DFT results

[DFT (r2SCAN)] YGeO in P4/nmm: V/N = 18.5 Å^3/atom
[r2SCAN+rVV10] Cs₂CuInBi₂ in Ibam: V/N = 35.8 Å^3/atom
[r2SCAN+rVV10] Li₂O in Fm3̄m: V/N = 8.0 Å^3/atom [lab value: volume 8.23 Å³/atom (diffraction)]
[DFT-PBEsol] YTiNb₂₆V₂₆C₅₄ in P3̄m1: V/N = 10.0 Å^3/atom
[DFT-PBEsol] Bi₂MgO₄ in P4/ncc: V/N = 14.2 Å^3/atom
[r2SCAN+rVV10] Ca₁₅GeSi₁₆N₃₂ in P1: V/N = 12.2 Å^3/atom
[HSEsol] SbAs3O9 in P21/c: V/N = 17.1 Å^3/atom
[r2SCAN+rVV10] MgIn₈ in I4/mmm: V/N = 24.9 Å^3/atom
[DFT (LDA)] Cu₇Se₄ in P4̄3m: V/N = 15.8 Å^3/atom
[r2SCAN+rVV10] Ba3O2Te in Cmcm: V/N = 29.5 Å^3/atom
[r2SCAN+rVV10] Rb₅YBi₄Te₂Se₈ in R3̄m: V/N = 32.7 Å^3/atom
[DFT (r2SCAN)] Ru2Al3 in I4/mmm: V/N = 13.5 Å^3/atom
[DFT (r2SCAN)] La₄RuGaTe₂ in R3̄m: V/N = 31.6 Å^3/atom
[DFT (r2SCAN)] PbGe24Si11O72 in P1: V/N = 15.1 Å^3/atom
[DFT (r2SCAN)] CaMnGeO4 in Pnma: V/N = 13.1 Å^3/atom
[DFT (r2SCAN)] Hf₁₆AgC₁₂S₈ in P3̄m1: V/N = 15.5 Å^3/atom